- Li-Cu-Zn compound Li3Cu2Zn4 (No. 164): r2SCAN+rVV10 calculated density 5.89 g/cc, energy relative to the most stable decomposition products 4 meV per atom, cohesive energy of the solid 2.36 eV per atom, DOS(EF) 0.27 per eV per atom
- magnesium beryllium telluride MgBe2Te3 (No. 36): HSE06 hybrid DFT theoretical band gap 3.15 eV
- CuAlP2S6 (No. 146): r2SCAN+rVV10 E_f -0.55 eV per atom
- Sc4ZrN5 (Immm): DFT-LDA bulk modulus K 241 GPa
- pyrochlore gadolinium ruthenate: r2SCAN+U (remark: the magnetic order is undecided) magnetic moment 0.00 Bohr magnetons per atom
- strontium gallium oxide Sr3Ga4O9 (No. 2), ion: Cu, by: interstitial, directions: 1: a search for hops corrected in HSE06 (with a learned potential, which alone relaxed some or all structures) HSE06 migration barrier of interstitial Cu along the lowest-energy path 1.182 eV
- strontium scandium boride SrSc17B36 (No. 166): r2SCAN meta-GGA calculated density 3.71 g/cc, energy relative to the most stable decomposition products 65 meV per atom, cohesive energy of the solid 6.24 eV per atom, DOS(EF) 0.27 per eV per atom
- magnesium mercury telluride MgHg4Te5 (No. 119), Cu_i: r2SCAN+rVV10 effective volume of one added copper atom -3.5 Å³, change in total cell magnetisation on addition of one copper atom 0.00 Bohr magnetons
- Li2SnSeS2 (No. 36): HSE06 hybrid DFT average volume per atom 23.4 A^3/atom
- Nd3Se2I5 (Pnma): r2SCAN+rVV10 E_f -1.82 eV per atom
- Ti4Nb3Mo2 (P-1), (010) surface: r2SCAN meta-GGA vacuum work function 4.51 eV
- NaCl-type neodymium bismuthide: r2SCAN meta-GGA (remark: 4f moments left out) magnetic moment 0.00 Bohr magnetons per atom
- ZrGeO4 (I41/a): the study of doping limits (r2SCAN, against HSE06's band edges) EF − EV at the p-type doping limit 1.20 eV
- Zr48CrSi15 (P1), pH: 7: a Pourbaix diagram (r2SCAN, with tabulated energies of ions and oxides) Gibbs free energy relative to the stable Pourbaix phases at 1.23 V and pH 7 9.80 eV per atom, fraction of non-O, non-H atoms dissolved or released as gas at pH 7 and 1.23 V 2 %, volume ratio of oxygen-containing solid products to the parent phase at pH 7 and 1.23 V 1.6
- Sr24Hf3GeO32 (Pm-3m): r2SCAN meta-GGA bulk modulus K 95 GPa
- Sc-Pd compound ScPd2 (No. 70): r2SCAN meta-GGA average volume per atom 16.6 A^3/atom
- Ge2AsTe4 (No. 12): r2SCAN+rVV10 average volume per atom 28.0 A^3/atom
- orthorhombic bismuth tantalate (0 1 0) surface: r2SCAN meta-GGA Ead (intact H2, r2SCAN) -0.08 eV
- Zr-Ir-Zn compound Zr2IrZn (No. 225): r2SCAN meta-GGA G-modulus 22 GPa, elastic modulus 62 GPa
- lanthanum ruthenium aluminum boride LaRu2Al2B (No. 123), (0 0 1)-oriented surface: r2SCAN meta-GGA vacuum work function 2.45 eV
- perovskite samarium chromite: r2SCAN meta-GGA G-modulus 101 GPa, elastic modulus 260 GPa
- barium lanthanum gallium oxide BaLaGaO4 (No. 19), (0 1 2)-oriented surface: r2SCAN meta-GGA surface energy per unit area 1.01 J/m²
- Ca-Ni-Sn compound Ca3NiSn3 (No. 12): r2SCAN meta-GGA theoretical band gap 0.00 eV
- scheelite-type barium molybdate (No. 88), Be_i: r2SCAN, against HSE06's band edges EA − EV 5.32 eV, deepest defect energy level (above the VBM or below the CBM, whichever is closer) 2.08 eV